* AlYN2 in Pna21, orthorhombic, (010) face, 7.0 Å thick film: DFT-HSE06 γ_surf 1.50 J m-2
* Ni6Zn2C in Fm-3m, Al substituting for Zn, 1 in 8: WC (remark: doubtful: it includes the strain energy of another functional's geometry) substitutional energy -0.94 eV
* ordered SnGe1.5Si0.5N4 in R3m, rhombohedral, V_Sn^× center (4-fold site), periodic cell with 28 atoms: r2SCAN+D3(BJ) total spin magnetic moment of the cell 4 μB, largest on-site spin moment 0.688 μB
* ordered Cd0.5Zn0.5Se0.75Te0.25 in Pm, monoclinic: RS-DDH theoretical widest band gap in the vicinity of the Fermi level 1.713 eV, theoretical energy gap between occupied and unoccupied states 1.713 eV
* Al3CuCo3 in Cm, monoclinic: DFT-PBEsol (remark: doubtful) length of lattice vector a 4.591 Å, b 2.656 Å, length of lattice vector c 14.19 Å, crystal density 6.204 g/cm³, average nearest-neighbor distance 2.453 Å, avg. distance from Co to its 12 NNs 2.553 Å
* Sn2TaS4Se2 in C2/m, monoclinic: vdW-DF DOS within ~0.4 eV of EF 0.265 states/eV per atom
* YbMnSb2 in P4/nmm, neutral Sb vacancy (8-fold site), 32-atom cell, from the pure elements: MACE-MPA-0 (machine-learned potential) formation enthalpy 0.82 eV
* Ir5Ta3 in Pbam, orthorhombic: LAK (remark: doubtful: it includes the strain energy of another functional's geometry) formation energy from the elements -0.70 eV atom⁻¹
* TiHf2TaSe8 in P2/m: DFT (LDA) cell volume per atom 21.8 Å³/atom
* ordered La2S0.5Se2.5 in Immm, orthorhombic, V_Se^× center (site 1 of 2), periodic cell with 30 atoms: DFT-r2SCAN average nearest-neighbor outward relaxation at the defect site 0.100 Å, largest displacement of a host atom 0.105 Å
* Sc2Sr3O6 in I4/mmm, tetragonal, Na_Sr center (8-fold site), 1/9 substitution: DFT-r2SCAN length of lattice vector a 4.053 Å, length of lattice vector c 20.16 Å, average bond length at the dopant site (8 nearest neighbors) 2.665 Å, ΔV_atom/V_atom -0.441 %
* RuTi3 in Fm-3m, cubic, (110) face, 6.6 Å thick film: DFT-r2SCAN DOS within ~0.2 eV of EF 0.916 states/eV per atom, spin polarisation of the electronic states near the Fermi level 1.31 %, largest on-site spin moment 1.263 μB
* Ba3In2O6 in I4/mmm, Cs substituting for Ba (22-fold site), 1 in 9: DFT-HSE06 theoretical widest band gap in the vicinity of the Fermi level 1.773 eV, theoretical energy gap between occupied and unoccupied states 0.000 eV, total spin magnetic moment of the cell 1 μB, largest on-site spin moment 0.375 μB; vs experiment: undoped Ba3In2O6 (tetragonal, I4/mmm): band gap 2.8 eV (powder)
* gamma′-Co3Ta, Fe_Ta center, 1/8 substitution: DFT-r2SCAN (remark: doubtful) substitutional energy 0.13 eV
* Mn6CN2 in P-31m, S substituting for N, 1 in 6: PBEsol+DMFT largest screened d-shell local moment in the paramagnetic phase 2.576 μB, maximum instantaneous local moment of a d shell 3.035 μB
* PdTe2 in Pnma, orthorhombic: DFT-r2SCAN DOS within ~0.4 eV of EF 0.430 states/eV per atom
* NbRb2Cl6 in Fm-3m, cubic, V_Nb^× center, periodic cell with 36 atoms: DFT-r2SCAN DOS within ~0.4 eV of EF 0.525 states/eV per atom
* BiSn2Ga2 in I4/mmm, tetragonal, (101) face, 3.8 Å thick film: DFT-PBEsol DOS within ~0.2 eV of EF 0.649 states/eV per atom
* Ga6FeY2, (111) thin film, ~15 Å thick, indexed on the ordered crystal's axes, outermost Ga replaced by In: DFT-HSE06 work function φ 4.27 eV
* CuNi2IrSc4 in R-3m, rhombohedral: TASK DOS within ~0.4 eV of EF 0.517 states/eV per atom
* Ru4Ta3Sc in P4/mmm, tetragonal: DFT-PBEsol cell volume per atom 15.5 Å³/atom
* NbW6Mo5 in Immm: DFT-PBEsol min. optical phonon freq. at Γ (imag. as negative) 120.7 cm⁻¹
* ScK3Cl6 in R-3, rhombohedral, Pb_Sc center, 1/4 substitution: r2SCAN+rVV10 substitutional energy 6.26 eV
* ZnRh3La2 in P63/mmc, hexagonal: DFT-r2SCAN DOS within ~0.4 eV of EF 0.561 states/eV per atom